DFT results

compound	space group	system	method	remark	result	experiment
AgIn5	#140	-	PBEsol	-	elastic constant C44 4.60 GPa; Poisson's ratio from the Hill-averaged bulk and shear moduli 0.406; polycrystalline longitudinal sound velocity 2.867 km/s; transverse sound velocity v_t of the polycrystalline aggregate 1.139 km/s; elastic Debye temperature θ_D 132.8 K	-
NaSc2BiO6	#146	-	SevenNet-0 (machine-learned potential)	-	elastic constant C44 46.89 GPa; Poisson's ratio from the Hill-averaged bulk and shear moduli 0.311; polycrystalline longitudinal sound velocity 5.741 km/s; transverse sound velocity v_t of the polycrystalline aggregate 3.005 km/s; elastic Debye temperature θ_D 423.8 K	-
WPt5	#189	-	PET-OMAD-S (machine-learned potential)	-	elastic constant C44 58.10 GPa; Poisson's ratio from the Hill-averaged bulk and shear moduli 0.376; polycrystalline longitudinal sound velocity 4.195 km/s; transverse sound velocity v_t of the polycrystalline aggregate 1.871 km/s; elastic Debye temperature θ_D 255.0 K	-
Cr4PtPd2Ni3	P4mm	-	MACE-MPA-0 (machine-learned potential)	not the ground state	elastic constant C44 119.2 GPa; Poisson's ratio from the Hill-averaged bulk and shear moduli 0.274; polycrystalline longitudinal sound velocity 5.199 km/s; transverse sound velocity v_t of the polycrystalline aggregate 2.899 km/s; elastic Debye temperature θ_D 408.1 K	-
Rb2FeSe2O6	#166	using the K2FeSe2O6 cell parameters	PBEsol	-	elastic constant C44 16.82 GPa; maximum atom-resolved spin moment 3.474 μ_B; Poisson's ratio from the Hill-averaged bulk and shear moduli 0.331; polycrystalline longitudinal sound velocity 4.848 km/s; transverse sound velocity v_t of the polycrystalline aggregate 2.439 km/s; elastic Debye temperature θ_D 331.4 K	-
MnPd2Co	#139	-	SevenNet-l3i5 (machine-learned potential)	-	elastic constant C44 77.88 GPa; Poisson's ratio from the Hill-averaged bulk and shear moduli 0.272; polycrystalline longitudinal sound velocity 4.552 km/s; transverse sound velocity v_t of the polycrystalline aggregate 2.546 km/s; elastic Debye temperature θ_D 349.6 K	-
Ba3CoV2O9	P-3m1	-	PET-OMat-S (machine-learned potential)	-	elastic constant C44 55.78 GPa; Poisson's ratio from the Hill-averaged bulk and shear moduli 0.273; polycrystalline longitudinal sound velocity 5.994 km/s; transverse sound velocity v_t of the polycrystalline aggregate 3.351 km/s; elastic Debye temperature θ_D 471.7 K	-
Mg3HgZnSe5	#160	-	PET-MAD-S 1.6 (machine-learned potential)	-	elastic constant C44 15.93 GPa; Poisson's ratio from the Hill-averaged bulk and shear moduli 0.338; polycrystalline longitudinal sound velocity 3.959 km/s; transverse sound velocity v_t of the polycrystalline aggregate 1.957 km/s; elastic Debye temperature θ_D 220.0 K	-
CuCoNiSn2	#156	-	MACE-MPA-0 (machine-learned potential)	-	elastic constant C44 38.04 GPa; Poisson's ratio from the Hill-averaged bulk and shear moduli 0.342; polycrystalline longitudinal sound velocity 4.339 km/s; transverse sound velocity v_t of the polycrystalline aggregate 2.125 km/s; elastic Debye temperature θ_D 281.7 K	-
Cr2TaWN4	P3m1	-	PET-OMat-S (machine-learned potential)	-	elastic constant C44 17.16 GPa; Poisson's ratio from the Hill-averaged bulk and shear moduli 0.421; polycrystalline longitudinal sound velocity 5.462 km/s; transverse sound velocity v_t of the polycrystalline aggregate 2.021 km/s; elastic Debye temperature θ_D 302.4 K	-
L12 Ni3Ge	-	-	PBEsol	-	elastic constant C44 121.3 GPa; Poisson's ratio from the Hill-averaged bulk and shear moduli 0.303; polycrystalline longitudinal sound velocity 6.084 km/s; transverse sound velocity v_t of the polycrystalline aggregate 3.234 km/s; elastic Debye temperature θ_D 484.4 K	C44 = 103 GPa (single crystal)
tetradymite-type Bi2SeTe2	#166	-	rVV10	-	elastic constant C44 22.67 GPa; Poisson's ratio from the Hill-averaged bulk and shear moduli 0.262	-
NbRu5CoAl5	#119	-	SevenNet-l3i5 (machine-learned potential)	-	elastic constant C44 68.51 GPa; Poisson's ratio from the Hill-averaged bulk and shear moduli 0.353; polycrystalline longitudinal sound velocity 6.205 km/s; transverse sound velocity v_t of the polycrystalline aggregate 2.958 km/s; elastic Debye temperature θ_D 412.3 K	-
BaTiP2	#166	-	PET-MAD-S 1.6 (machine-learned potential)	-	elastic constant C44 62.81 GPa; Poisson's ratio from the Hill-averaged bulk and shear moduli 0.229; polycrystalline longitudinal sound velocity 5.561 km/s; transverse sound velocity v_t of the polycrystalline aggregate 3.297 km/s; elastic Debye temperature θ_D 383.1 K	-
uranium trisilicide (USi3)	#221	-	PBEsol	-	elastic constant C44 126.9 GPa; Poisson's ratio from the Hill-averaged bulk and shear moduli 0.197; polycrystalline longitudinal sound velocity 5.905 km/s; transverse sound velocity v_t of the polycrystalline aggregate 3.627 km/s; elastic Debye temperature θ_D 475.0 K	-
HfPdSb	#189	-	PET-OMat-S (machine-learned potential)	-	elastic constant C44 55.52 GPa; Poisson's ratio from the Hill-averaged bulk and shear moduli 0.371; polycrystalline longitudinal sound velocity 3.946 km/s; transverse sound velocity v_t of the polycrystalline aggregate 1.786 km/s; elastic Debye temperature θ_D 221.7 K	-
Y2AuCu	Fm-3m	-	r²SCAN	-	elastic constant C44 36.02 GPa; Poisson's ratio from the Hill-averaged bulk and shear moduli 0.321; polycrystalline longitudinal sound velocity 4.010 km/s; transverse sound velocity v_t of the polycrystalline aggregate 2.060 km/s; elastic Debye temperature θ_D 245.2 K	-
CaYAu2Sn2	#164	-	PET-MAD-S 1.6 (machine-learned potential)	-	elastic constant C44 28.93 GPa; Poisson's ratio from the Hill-averaged bulk and shear moduli 0.284; polycrystalline longitudinal sound velocity 3.344 km/s; transverse sound velocity v_t of the polycrystalline aggregate 1.835 km/s; elastic Debye temperature θ_D 210.3 K	-
In4AlP4As	#160	-	PET-OMAD-S+D3(BJ) (machine-learned potential)	-	elastic constant C44 26.37 GPa; Poisson's ratio from the Hill-averaged bulk and shear moduli 0.312; H_V (empirical estimate) 4.593 GPa; polycrystalline longitudinal sound velocity 4.865 km/s; transverse sound velocity v_t of the polycrystalline aggregate 2.543 km/s; elastic Debye temperature θ_D 292.9 K	-
CrRh5	P4/mmm	-	PET-OMat-S (machine-learned potential)	-	elastic constant C44 166.2 GPa; Poisson's ratio from the Hill-averaged bulk and shear moduli 0.251; polycrystalline longitudinal sound velocity 6.096 km/s; transverse sound velocity v_t of the polycrystalline aggregate 3.515 km/s; elastic Debye temperature θ_D 486.1 K	-
BaTa4S6	P4/mmm	-	SevenNet-0 (machine-learned potential)	-	elastic constant C44 31.33 GPa; Poisson's ratio from the Hill-averaged bulk and shear moduli 0.323; polycrystalline longitudinal sound velocity 4.345 km/s; transverse sound velocity v_t of the polycrystalline aggregate 2.223 km/s; elastic Debye temperature θ_D 273.8 K	-
Ni7Ga	#139	using the Fe7Ga cell parameters	PBEsol	-	elastic constant C44 131.1 GPa; maximum atom-resolved spin moment 0.537 μ_B	-
Li3AcSb2	P-3m1	on the lattice of Li3AcBi2	SevenNet-l3i5 (machine-learned potential)	-	elastic constant C44 14.50 GPa; Poisson's ratio from the Hill-averaged bulk and shear moduli 0.297; polycrystalline longitudinal sound velocity 3.009 km/s; transverse sound velocity v_t of the polycrystalline aggregate 1.617 km/s; elastic Debye temperature θ_D 180.2 K	-
CsSrBiBr6	#163	-	PET-MAD-S 1.6 (machine-learned potential)	-	elastic constant C44 5.38 GPa; Poisson's ratio from the Hill-averaged bulk and shear moduli 0.360; polycrystalline longitudinal sound velocity 1.911 km/s; transverse sound velocity v_t of the polycrystalline aggregate 0.894 km/s; elastic Debye temperature θ_D 84.17 K	-
SnHg2STe2	#164	-	PET-OMat-S (machine-learned potential)	-	elastic constant C44 6.95 GPa; Poisson's ratio from the Hill-averaged bulk and shear moduli 0.407; polycrystalline longitudinal sound velocity 2.682 km/s; transverse sound velocity v_t of the polycrystalline aggregate 1.062 km/s; elastic Debye temperature θ_D 118.5 K	-
LaPdPb	#187	-	PET-OMAD-S (machine-learned potential)	-	elastic constant C44 27.30 GPa; Poisson's ratio from the Hill-averaged bulk and shear moduli 0.422	-
Cd3Hg2SeTe4	#160	-	Stillinger-Weber (force field)	-	elastic constant C44 17.06 GPa; Poisson's ratio from the Hill-averaged bulk and shear moduli 0.314; polycrystalline longitudinal sound velocity 3.209 km/s; transverse sound velocity v_t of the polycrystalline aggregate 1.673 km/s; elastic Debye temperature θ_D 174.4 K	-
GdInSe2	R-3m	-	PBEsol	-	elastic constant C44 28.59 GPa; maximum atom-resolved spin moment 6.768 μ_B; Poisson's ratio from the Hill-averaged bulk and shear moduli 0.256; polycrystalline longitudinal sound velocity 3.355 km/s; transverse sound velocity v_t of the polycrystalline aggregate 1.922 km/s; elastic Debye temperature θ_D 210.2 K	-
In2Al3AsSb4	#160	-	PET-OMat-S (machine-learned potential)	-	elastic constant C44 21.16 GPa; Poisson's ratio from the Hill-averaged bulk and shear moduli 0.277; H_V (empirical estimate) 3.587 GPa; polycrystalline longitudinal sound velocity 4.076 km/s; transverse sound velocity v_t of the polycrystalline aggregate 2.264 km/s; elastic Debye temperature θ_D 238.3 K	-
PtAl2SnO6	#146	-	MACE-MPA-0 (machine-learned potential)	-	elastic constant C44 12.24 GPa; Poisson's ratio from the Hill-averaged bulk and shear moduli 0.417; polycrystalline longitudinal sound velocity 5.245 km/s; transverse sound velocity v_t of the polycrystalline aggregate 1.974 km/s; elastic Debye temperature θ_D 303.1 K	-
Ag3GeF7	R3m	-	PET-MAD-S 1.6 (machine-learned potential)	-	elastic constant C44 16.99 GPa; Poisson's ratio from the Hill-averaged bulk and shear moduli 0.387; polycrystalline longitudinal sound velocity 3.748 km/s; transverse sound velocity v_t of the polycrystalline aggregate 1.612 km/s; elastic Debye temperature θ_D 230.1 K	-
CaTiCl6	R-3	-	SevenNet-l3i5 (machine-learned potential)	-	elastic constant C44 15.98 GPa; Poisson's ratio from the Hill-averaged bulk and shear moduli 0.170; polycrystalline longitudinal sound velocity 3.382 km/s; transverse sound velocity v_t of the polycrystalline aggregate 2.133 km/s; elastic Debye temperature θ_D 234.4 K	-